Calculated properties

Within DFT-HSE06, Mg₃Al₂P₄ (space group C2/c, #15) (at 6 GPa) is found to have a volume per atom of 18 Å³ per atom. Pb2CdSn2S5 (space group R-3m) was studied in DFT (LDA), where its volume per atom equals 23 Å³ per atom. La₄Pd₃Rh (space group Cm, #8) (Cc order) was studied in DFT-HSE06, where its theoretical band gap equals 0.0 eV. Within DFT-PBEsol, Nb6Mo (space group C2/m) is found to have an electronic density of states near the Fermi level (within about 0.2 eV) of 1.204 states/eV per atom. CuCo₄NiGa₂ (space group R3̄m, #166) was studied in SevenNet-l3i5 (machine-learned potential), where its elastic tensor component C44 equals 45.35 GPa, its VRH Poisson's ratio equals 0.393, its polycrystalline longitudinal sound velocity equals 5.135 km/s, its shear sound speed (polycrystalline) equals 2.157 km/s and its elastic Debye temperature θD equals 321.0 K. Within GW (G0W0 from HSE06), GaBN₂ (space group P6̄m2, #187) is found to have a theoretical band gap of 3.0 eV. Zr2MnZn (space group P4/mmm) was studied in mBEEF, where its electronic density of states near the Fermi level (within about 0.2 eV) equals 0.734 states/eV per atom and its mean Fermi speed equals 3.527 10⁵ m/s. Within DFT-PBEsol, Sr₃NiN₂O (space group P4/mmm, #123) (on the lattice of Ba3NiN2O) is found to have a max. atomic spin moment ms of 0.979 μB. VInO₃ (space group P6₃/mmc, #194) was studied in DFT-r2SCAN, where its ΔHf equals -2.0 eV/atom. Within r2SCAN+rVV10, W₂Mo₂SeTe₇ (space group P3m1, #156) (+2% uniaxial strain along [1-100], other dimensions held) is found to have an electron band mass of 0.71 m_0. ZrSn₂S₄Se₂ (space group C2/m, #12) (+3% biaxial strain in the (001) plane, other dimensions held) was studied in HSE06+D3, where its theoretical band gap equals 1.1 eV. ZrSe₃ (space group Cmcm, #63) (-3% biaxial strain in the (010) plane) was studied in rev-vdW-DF2, where its volume per atom equals 23 Å³ per atom. Measurements on unstrained ZrSe3 (P21/m) find a volume of 23.89 Å³/atom (diffraction).